Within DFT-r2SCAN, V4ZnAlC2 in P-6m2 (on the lattice of V4AuAlC2) (remark: doubtful: the k-mesh, or the interpolation on it, may be too coarse) is found to have a λep of 0.411. YInAl2N4 in I-4 was studied in DFT-HSE06, where its computed energy gap equals 2.99 eV. Within DFT-r2SCAN, RbIrSe2 in R3m (remark: without LO-TO splitting) is found to have an ω_max(Γ) of 214 cm⁻¹. Within DFT-PBEsol, fergusonite LuNbO4 in C2/c (+1% biaxial strain in the (001) plane) is found to have a softest optical mode frequency at q = 0 (negative if unstable) of 107.3 cm⁻¹. SnGe in Imm2 was studied in CHGNet 0.3.0 (machine-learned potential) (remark: doubtful: it relaxed to a cell whose proportions differ from the given one's by over 8%), where its average volume per atom equals 29.4 Å³ per atom. Within DD-RSH-CAM, PbTiS3 in P4mm is found to have a computed energy gap of 1.44 eV. PbMg3Se2Te2 in Amm2 was studied in DFT (LDA), where its average volume per atom equals 30.0 Å³ per atom. LaPtSi in I41md was studied in SCAN+rVV10, where its average volume per atom equals 21.7 Å³ per atom. Within DFT-r2SCAN, MgZn3Te4 in Pm is found to have a softest optical mode frequency at q = 0 (negative if unstable) of 40.98 cm⁻¹, an average electronic part of the relative permittivity of 6.929 and an orientationally averaged refractive index in the long-wavelength limit of 2.632. SrFe2S4 in I4/m was studied in LDA+U, where its magnetic moment equals 0.00 μB/atom. Within PBEsol+SOC, CdCuOS in P4/nmm is found to have a D(E) averaged from about 0.2 eV below to about 0.2 eV above EF of 0.312 states/eV per atom. Within PBEsol+SOC, gamma-Ni2SiO4 is found to have a largest local magnetic moment (spin contribution) of 1.552 μ_B and a largest single-atom μ_orb (magnitude) of 0.142 μ_B. As measured, Ni2SiO4 (Pnma) has an ordered moment of 2.03 μB (for Ni, 2 K, neutron powder diffraction). Within DFT-HSE06, tetragonal copper nitroprusside (FeCuC5N6O) ((001) in-plane biaxial strain of -2.4%) is found to have a cell length a of 6.933 Å, a lattice parameter c of 11.11 Å, a mass density of 1.738 g/cm^3, a mean nearest-neighbour distance of 1.231 Å, a first-shell N bond distance (max.) of 1.152 Å and a strain perpendicular to the (001) plane of 0.749 %. Within DFT-r2SCAN, Sc10CuAu in I4/mmm (remark: without LO-TO splitting) is found to have an ω_max(Γ) of 226 cm⁻¹. V4TiC4 in I4/m was studied in DFT-HSE06, where its softest optical mode frequency at q = 0 (negative if unstable) equals 222.9 cm⁻¹. Within MACE-MPA-0 (machine-learned potential), Zr2P2O in C2/m is found to have a G_VRH of 40.71 GPa, an E_VRH of 104.1 GPa, a Poisson's ratio (Voigt–Reuss–Hill average) of 0.278, a polycrystalline longitudinal sound velocity of 5.409 km/s, a vt (polycrystal) of 2.998 km/s and a Debye characteristic temperature from elastic data of 372.0 K. Within DFT-r2SCAN, Zr2AgAl in P4/mmm is found to have a softest optical mode frequency at q = 0 (negative if unstable) of 110.7 cm⁻¹. GaB2NAs2 in P3m1 (under 3 GPa) was studied in PBE0, where its computed smallest valence-to-conduction band gap at the same k-point equals 1.645 eV. K2TeBr4I2 in C2/m was studied in DFT-r2SCAN, where its cell length a equals 13.57 Å, its b-axis length equals 7.708 Å, its lattice parameter c equals 7.945 Å, its mass density equals 3.779 g/cm^3, its mean nearest-neighbour distance equals 2.932 Å and its ∠(a, c) of the conventional cell equals 124.5 deg. Zn3InAl in P63mc was studied in DFT (LDA) (remark: doubtful: the k-mesh, or the interpolation on it, may be too coarse), where its D(E) averaged from about 0.2 eV below to about 0.2 eV above EF equals 0.367 states/eV per atom. Ba2SrO3 in Cmcm was studied in DFT-r2SCAN (remark: doubtful), where its hole effective mass (harmonic mean over directions) equals 0.893 mₑ. Within PET-OMAD-S (machine-learned potential), Zr4Mo in C2/m is found to have a softest optical mode frequency at q = 0 (negative if unstable) of 76.02 cm⁻¹. Within DD-r²SCANH, defect chalcopyrite CdIn2Te4 in I-4 (at 2 GPa) is found to have a computed smallest valence-to-conduction band gap at the same k-point of 1.895 eV. Measurements on CdIn2Te4 (I-4) at ambient pressure find a smallest direct gap of 1.25 eV (293 K, unpolarized, optical absorption). MgCu2WO6 in R3 was studied in PET-OMat-S (machine-learned potential), where its G_VRH equals 44.65 GPa, its E_VRH equals 120.8 GPa, its elastic stiffness constant C11 equals 212.3 GPa, its elastic stiffness constant C12 equals 125.0 GPa, its elastic stiffness constant C13 equals 87.84 GPa and its elastic stiffness constant C33 equals 213.4 GPa.